First-principles data

beta-GaS (space group P63/mmc) (+3% biaxial strain in the (0001) plane) was studied in PBE+D3(BJ) (remark: without LO-TO splitting), where its highest-frequency Γ mode without LO–TO splitting equals 339 1/cm. Experimentally, unstrained GaS (hexagonal layered, P63/mmc) has a highest zone-centre phonon of 360 cm⁻¹ (300 K, Raman spectroscopy). TaZrS₄ (space group P2/m) was studied in PBE+D3(BJ), where its DOS within ~0.2 eV of EF equals 0.344 states/eV per atom. Within rev-vdW-DF2, SiCN₂H₅BrCl₂ (space group Pmm2) (at 1 GPa) is found to have an a of 5.380 angstrom, a b-axis lattice constant of 5.684 angstrom, a c lattice constant of 5.616 angstrom, a mass density of 2.166 g/cm³, a mean nearest-neighbour distance of 1.504 angstrom and a min. C–1NN distance of 1.091 angstrom. Ga₅AlSb₆ (space group Cm) was studied in PET-OMat-S+D3(BJ) (machine-learned potential), where its cell volume per atom equals 28.8 Å3/atom.